When tetragonal CsAuBr3 perovskite in I4/mmm is calculated with revPBE, the length of lattice vector a is 8.318 angstrom and the lattice constant c is 12.430 angstrom. In experiments on it, a = 7.787 Å (tetragonal distorted perovskite, single crystal, 298 K, single-crystal X-ray diffraction).
We ran vdW-DF3-opt2 on smithsonite (ZnCO3) and found that its length of lattice vector a is 4.679 angstrom and its lattice constant c is 14.913 angstrom. Experimentally, it has a = 4.653, c = 15.025 Å (calcite type (smithsonite), 299 K, X-ray diffraction).
We ran GGA-PBE on Co2MnGe in #225 and found that its length of lattice vector a is 5.732 angstrom. In experiments on it, a = 5.743 Å (L2_1 Heusler, bulk).
We ran MS2 on orthorhombic IrSi and found that its length of lattice vector a is 5.530 angstrom, its b lattice parameter is 3.202 angstrom and its lattice constant c is 6.286 angstrom. Experimentally, it has a = 5.558, b = 3.211, c = 6.273 Å (diffraction, on the paper's own axes).
We ran PBE+D3 on Nd4InSbS9 in #96 and found that its length of lattice vector a is 10.061 angstrom and its lattice constant c is 27.819 angstrom. Experiment gives it a = 10.072, c = 27.829 Å (293 K, diffraction).
We ran revPBE+D3 on TmNi2B2C in #139 and found that its length of lattice vector a is 3.453 angstrom and its lattice constant c is 10.401 angstrom. When it is measured, a = 3.494, c = 10.613 Å (diffraction).
We ran rVV10 on CsCl-type CsAu and found that its length of lattice vector a is 4.244 angstrom. As measured, it has a = 4.258 Å (293 K, diffraction).
When olivine-type LiMgPO4 is calculated with r2SCANh, the length of lattice vector a is 10.094 angstrom, the b lattice parameter is 5.876 angstrom and the lattice constant c is 4.667 angstrom. Experimentally, LiMgPO4 (Pnma) has a = 10.147, b = 5.909, c = 4.692 Å (diffraction, on the paper's own axes).
We ran vdW-DF2 on red bronze KMo3O9 in #12 and found that its length of lattice vector a is 14.889 angstrom, its b lattice parameter is 7.782 angstrom, its lattice constant c is 6.557 angstrom and its beta is 92.94 degrees.
We ran revPBE+D3 on perovskite KCuF3 in #140 and found that its length of lattice vector a is 5.950 angstrom and its lattice constant c is 7.946 angstrom. In the lab, KCuF3 (I4/mcm) shows a = 5.855, c = 7.852 Å (tetragonal distorted perovskite, X-ray diffraction).
We ran r2SCAN+rVV10 on monoclinic CaSi2O5 and found that its length of lattice vector a is 6.326 angstrom, its b lattice parameter is 8.381 angstrom, its lattice constant c is 6.539 angstrom and its beta is 113.14 degrees. In experiments on it, a = 6.342 Å (single crystal, single-crystal X-ray diffraction at room pressure, on the paper's own axes).
When half-Heusler HfPdSn is calculated with revPBE, the length of lattice vector a is 6.400 angstrom. Measurements on it find a = 6.299 Å (diffraction).
When BiSbTeSe2 in R3m is calculated with r²SCAN, the length of lattice vector a is 4.194 angstrom and the lattice constant c is 30.693 angstrom. In experiments on it, a = 4.16, c = 29.41 Å (powder XRD of crushed crystals).
We ran LDA on Mn2SiO4 in #62 and found that its length of lattice vector a is 10.247 angstrom, its b lattice parameter is 6.122 angstrom and its lattice constant c is 4.826 angstrom. In experiments on it, a = 10.599, b = 6.253, c = 4.901 Å (neutron powder diffraction, on the paper's own axes).
We ran HSE on CdCr2Se4 spinel and found that its length of lattice vector a is 10.810 angstrom. When CdCr2Se4 (Fd-3m) is measured, a = 10.721 Å (spinel).
We ran HSE on NiAs-type PtPb and found that its length of lattice vector a is 4.277 angstrom and its lattice constant c is 5.581 angstrom. Measurements on it find a = 4.26 Å (NiAs type).
We ran HSE06+D3 on CsGeI3 in #160 and found that its length of lattice vector a is 8.235 angstrom and its lattice constant c is 10.340 angstrom. Experiment gives it a = 8.358, c = 10.61 Å (293 K, diffraction).
We ran MS2 on pyrite-type PtSb2 in #205 and found that its length of lattice vector a is 6.464 angstrom. Experimentally, it has a = 6.43 Å (powder X-ray diffraction with silicon standard).
When pyrite-type ZnS2 is calculated with r2SCAN0, the length of lattice vector a is 5.941 angstrom. Experimentally, it has a = 5.954 Å (pyrite, synthesized under high pressure).
We ran HSE06+D3 on rock salt LiCl and found that its length of lattice vector a is 4.996 angstrom. Measurements on LiCl (Fm-3m) find a = 5.13 Å (cF8).
When EuZn2P2 in #164 is calculated with LDA, the length of lattice vector a is 3.977 angstrom and the lattice constant c is 6.636 angstrom. In the lab, it shows a = 4.087, c = 7.008 Å (trigonal CaAl2Si2-type, 300 K, powder XRD Rietveld refinement).
We ran HSE06+D3 on TiS3 in P21/m and found that its length of lattice vector a is 4.865 angstrom, its b lattice parameter is 3.353 angstrom, its lattice constant c is 8.576 angstrom and its beta is 97.28 degrees. In experiments on TiS3 (P21/m), a = 4.973, b = 3.405, c = 8.815 Å (powder XRD at room temperature, on the paper's own axes).
We ran optB86b-vdW on Ce2O3 in #164 and found that its length of lattice vector a is 3.821 angstrom and its lattice constant c is 5.986 angstrom. In the lab, Ce2O3 (P-3m1) shows a = 3.884, c = 6.046 Å (trigonal A-type sesquioxide, 2 K, neutron powder diffraction).
When CsCuZrS3 in #63 is calculated with B3LYP, the length of lattice vector a is 3.863 angstrom, the b lattice parameter is 15.847 angstrom and the lattice constant c is 10.014 angstrom. Experimentally, it has a = 3.781 Å (single crystal, 293 K, single-crystal X-ray diffraction, on the paper's own axes).